compound  space group  case  observed  theory  remark  result
Rh<sub>4</sub>Ru  R-3m  -  -  r²SCAN  -  formation energy 0.01 eV/atom
LaTlSe<sub>2</sub>  R-3m  -  -  r²SCAN  -  hole mass (harmonic mean over directions) 0.360 m_e; shear modulus (Hill average) 20.55 GPa; Young's modulus (Hill average) 52.31 GPa; elastic constant C11 70.34 GPa; elastic constant C12 22.86 GPa
Ca<sub>2</sub>LiGe<sub>3</sub>Al<sub>4</sub>  P-4m2  -  -  HSE06  doubtful: it includes the strain energy of another functional's geometry  formation energy -0.26 eV/atom
Mn<sub>8</sub>Ge  I4/mmm  +1.6% biaxial strain in the (001) plane  -  r²SCAN  -  density of states within about 0.2 eV of the Fermi level 1.062 states/eV per atom; energy relative to the unstrained cell 3.706 meV/atom; mean in-plane stress, positive in tension 3.673 GPa
Sr3In2O4Te2  R-3m  at 4.5 GPa  -  r2SCAN+D3(BJ)  doubtful: it relaxed to a cell whose proportions differ from the given one's by over 8%  density of states within about 0.4 eV of the Fermi level 0.225 states/eV per atom
H<sub>5</sub>PCl<sub>2</sub>  Imm2  -  -  RPA@r2SCAN  doubtful: it includes the strain energy of another functional's geometry  formation energy -0.30 eV/atom
CrCo2Ir2ZnGa2  P4mm  -  -  MACE-MPA-0 (machine-learned potential)  -  elastic constant C44 114.1 GPa; Poisson's ratio (Hill average) 0.322; longitudinal speed of sound in a polycrystal 4.958 km/s; transverse speed of sound in a polycrystal 2.542 km/s; elastic Debye temperature 360.6 K
C2H12Ga2N2  P21/c  at 1.5 GPa  -  r2SCAN+D3(BJ)  doubtful  hole mass (harmonic mean over directions) 2.279 m_e
BaSr<sub>3</sub>SeTe<sub>3</sub>  Amm2  +2% biaxial strain in the (010) plane, other dimensions held  -  GLLB-SC  -  hole mass (harmonic mean over directions) 0.493 m_e
Zr3Co8In  P3m1  no spin  -  HSE06  -  computed band gap 0.00 eV
anatase titanium(IV) oxide  I4<sub>1</sub>/amd  -  volume 11.17 Å³/atom (diffraction)  HSE06  -  volume 11.3 Å³/atom
Ta<sub>7</sub>Nb  C2/m  -  -  PET-OMat-S (machine-learned potential)  without LO-TO splitting  highest zone-center phonon frequency 183 cm-1
Sr<sub>12</sub>Ag<sub>2</sub>TlIn  Cmmm  -  -  mBEEF  -  density of states within about 0.4 eV of the Fermi level 0.875 states/eV per atom
LiMg<sub>3</sub>Hf<sub>4</sub>Co<sub>6</sub>  Pm  -  -  vdW-DF2  -  computed band gap 0.00 eV
YCd<sub>4</sub>  P2<sub>1</sub>/m  on the lattice of YGa4  -  v2-sregTM  doubtful: a control may not isolate what it is meant to, or may not be quite as described  density of states within about 0.2 eV of the Fermi level 0.619 states/eV per atom
Hf6NO  P3  -  -  HSE06  doubtful: it includes the strain energy of another functional's geometry  energy relative to the R-3 order 2.211 meV/atom